Simulation summary

At the PET-OMAD-S (machine-learned potential) level, Cu$_{2}$ScY (Fm$\bar{3}$m, #225) shows a transverse sound velocity v$_{t}$ of the polycrystalline aggregate of 2.232 km/s and a Debye characteristic temperature from elastic data of 282.8 K.
According to HSE06@PBE, BaBe$_{2}$N$_{2}$ (I4/mcm, #140) has a theoretical E$_{g}$ of 2.46 eV.
At the AM05 level, hcp rhenium (biaxially strained by -1.2% in the (0001) plane) shows a DOS within ~0.2 eV of E$_{F}$ of 0.732 states/eV per atom, a strain energy per atom of 11.54 meV atom⁻¹ and a ⟨σ$_{∥}$⟩ (tension positive) of -10.70 GPa.
At the PBE level, β-strontium disilicide shows a DOS within ~0.2 eV of E$_{F}$ of 0.294 states/eV per atom.
According to PBEsol, B1 zinc oxide has an average lattice thermal conductivity at room temperature of 9.270 W/mK and a directionally averaged lattice thermal conductivity at room temperature without isotope scattering of 9.390 W/mK. In the lab, ZnO (wurtzite, P63mc) shows a thermal conductivity of 60 W/(m K) (300 K).
At the PBEsol level, fcc calcium (Fm$\bar{3}$m, #225) shows a DOS within ~0.2 eV of E$_{F}$ of 1.291 states/eV per atom, an average band velocity magnitude at E$_{F}$ of 3.661 10⁵ m/s, a VRH shear modulus G of 8.06 GPa, a VRH-averaged elastic modulus E of 21.04 GPa, an elastic tensor component C$_{11}$ of 22.80 GPa and an elastic tensor component C$_{12}$ of 15.60 GPa. Experiment gives it a shear modulus of 7.4 GPa (fcc), a Young's modulus of 19.61 GPa (sublimed calcium, Martens mirror extensometer), a C11 of 27.8 GPa (inelastic neutron scattering) and a C12 of 16 GPa (single crystal).
According to PBEsol, zinc-blende gallium antimonide (F$\bar{4}$3m, #216) has a K$_{0}$ of 50 GPa. Measurements on it find a bulk modulus of 57 GPa.
At the PBEsol level, Al$_{2}$RhTi (P3m1, #156) shows a lowest zone-center optical phonon frequency (negative if imaginary) of 92.36 1/cm.
According to PBEsol, omega-phase titanium (8 GPa) (remark: without LO-TO splitting) has a maximum zone-center phonon frequency (no LO-TO splitting) of 238 1/cm.
At the PET-OMAD-S (machine-learned potential) level, AlCuIrTi (F$\bar{4}$3m, #216) (remark: without LO-TO splitting) shows a maximum zone-center phonon frequency (no LO-TO splitting) of 303 1/cm.
According to r2SCAN, C$_{2}$HfNb (R$\bar{3}$m, #166) has a volume per atom of 11.8 Å³/atom.
According to WC, TiVCN (P3m1) has a DOS within ~0.2 eV of E$_{F}$ of 0.778 states/eV per atom, an average band velocity magnitude at E$_{F}$ of 2.174 10⁵ m/s, an electron spin polarization in an energy window around E$_{F}$ of 13.96 % and a largest on-site spin moment of 0.369 μ_B.
According to LDA, barium antimonate (P$\bar{3}$1m, #162) has a theoretical E$_{g}$ of 2.95 eV.
At the PBEsol level, PdTe2 (P-3m1) (-1.2% biaxial strain in the (0001) plane) shows a volume per atom of 23.7 Å³/atom. Experimentally, unstrained PdTe2 (P-3m1) has a volume of 23.90 Å³/atom (113 K, diffraction).
According to PBEsol, CMoSTa (P3m1, #156) has a ρ(300 K) of 31.3 micro-ohm cm.
According to r2SCANh, zinc-blende CdSe (F-43m) has a theoretical direct gap E$_{g}$,dir of 1.642 eV. Experimentally, CdSe (F-43m) has a band gap of 1.7 eV (zincblende, 300 K).
According to PBEsol, LiBSnO4 (I-4) has an orientationally averaged refractive index in the long-wavelength limit of 1.855 and an optical birefringence (extraordinary minus ordinary) of 0.028.
According to PBEsol, BHfSiZr (P4/mmm, #123) (lattice parameters set to HfZrCSi values) has a ρλ product along [001] of 11.20 10⁻¹⁶ Ω m².
At the rSCAN level, AlIn$_{3}$ (I4/mmm, #139) (remark: doubtful: the cell and its end members may not have kept one structure) shows a ΔE$_{mix}$ vs. I4/mmm In and I4/mmm Al of 136.4 meV atom⁻¹.
According to PBEsol, LuHf2B6 (R-3m) has a volume per atom of 10.1 Å³/atom.
At the r2SCAN level, C$_{6}$Ca (Pm$\bar{3}$m, #221) (lattice parameters set to CaB$_{6}$ values) shows a DOS within ~0.2 eV of E$_{F}$ of 0.360 states/eV per atom.
At the PBE level, cubic antiperovskite BiCa$_{3}$N shows a formation enthalpy of -1.01 eV/atom.
According to HSE03, cuprite cuprous oxide (+1.5% uniaxial strain parallel to [001]) has a theoretical E$_{g}$ of 1.80 eV. Experiment gives unstrained Cu2O (Pn-3m) a band gap of 2.17 eV (300 K, direct).
According to PET-OMat-S (machine-learned potential), CoTi$_{3}$ (P4/mmm, #123) has a lowest zone-center optical phonon frequency (negative if imaginary) of 151.5 1/cm.